Calculated properties

We ran r2SCAN on Fe1 Ga1 Y2 in P4/mmm and found that its volume is 22.1 Å³/atom.
We ran r2SCAN on As2 La1 Rh1 Ru1 in I-4m2 and found that its volume is 19.3 Å³/atom.
We ran r2SCAN on Al1 Ca1 Pd2 in P6_3/mmc and found that its volume is 19.5 Å³/atom.
When Na2Pd3Pb2 in R-3m is calculated with r2SCAN, the volume is 20.5 Å³/atom.
We ran r2SCAN on Al6 Au1 Si4 Tb2 in R-3m and found that its volume is 19.6 Å³/atom. In experiments on Al6 Au1 Si4 Tb2 (R-3m), the volume is 19.61 Å³/atom (293 K, diffraction).
We ran r2SCAN on Mn4 V1 W1 in F-43m and found that its volume is 12.7 Å³/atom.
When La5Pt5Au2 in C2/m is calculated with r2SCAN, the volume is 24.6 Å³/atom.
We ran r2SCAN on ordered Pd3Te0.5Se0.5 in Amm2 and found that its volume is 16.5 Å³/atom.
When ordered ScHf0.5Zr0.5 in Pmm2 is calculated with r2SCAN, the volume is 23.7 Å³/atom.
We ran r2SCAN on ScMg4 in I4/m and found that its volume is 23.0 Å³/atom.
When Al2 Mg3 Sr1 in C2/m is calculated with r2SCAN, the volume is 25.6 Å³/atom.
When Ga1 Mo3 N1 Pt1 in P2_13 is calculated with r2SCAN, the volume is 13.3 Å³/atom.
We ran r²SCAN+rVV10 on C18H20O in P-1 and found that its volume is 8.6 Å³/atom.
When Ge3 La3 Pd2 in Cmcm is calculated with r2SCAN, the volume is 24.1 Å³/atom.
When La2Co4GeSi3 in P4mm is calculated with r2SCAN, the volume is 16.5 Å³/atom.
We ran r2SCAN on Cu1 La1 Pd4 Sb2 in R-3m and found that its volume is 19.2 Å³/atom.
When O8 S2 Sc1 Tl1 in C2/m is calculated with r2SCAN, the volume is 15.6 Å³/atom.
We ran r2SCAN on In3 Mg3 Zr2 in Pmmm and found that its volume is 21.4 Å³/atom.
When Al1 B2 Co2 in P4/mbm is calculated with r2SCAN, the volume is 8.6 Å³/atom.
We ran r²SCAN+rVV10 on Bi1 Na5 Se4 in Immm and found that its volume is 27.4 Å³/atom.
We ran r2SCAN on Cu1 La2 Pt1 in P2_1/m and found that its volume is 25.2 Å³/atom.
When Co1 Mn1 Pt1 V1 in Pmmm is calculated with r2SCAN, the volume is 13.4 Å³/atom.
When As1 C2 In1 V4 in P-6m2 is calculated with r2SCAN, the volume is 12.6 Å³/atom.
We ran r2SCAN on BaAg2Au4 in I4/mmm and found that its volume is 21.2 Å³/atom.
We ran r2SCAN on Fe21Al2B6 in Fm-3m and found that its volume is 10.5 Å³/atom.
When Cl1 Mn1 O6 Se2 Sm1 in P-1 is calculated with r²SCAN+U, the volume is 15.9 Å³/atom. In the lab, it shows a volume of 15.77 Å³/atom (diffraction).
When Sc4AuGa12 in Im-3m is calculated with r2SCAN, the volume is 17.3 Å³/atom.
We ran r²SCAN+U on F1 O3 Ti2 in Pmn2_1 and found that its volume is 11.0 Å³/atom.
We ran r²SCAN+rVV10 on C18H15ClN2O2S in P-1 and found that its volume is 10.4 Å³/atom.
When C26H20B2Cl2N4O4 in P-1 is calculated with r²SCAN+rVV10, the volume is 10.1 Å³/atom.
We ran r²SCAN+rVV10 on Rb6I3Br2Cl in C2/m and found that its volume is 43.3 Å³/atom.
When Y2Au15In2 in R-3m is calculated with r2SCAN, the volume is 20.0 Å³/atom.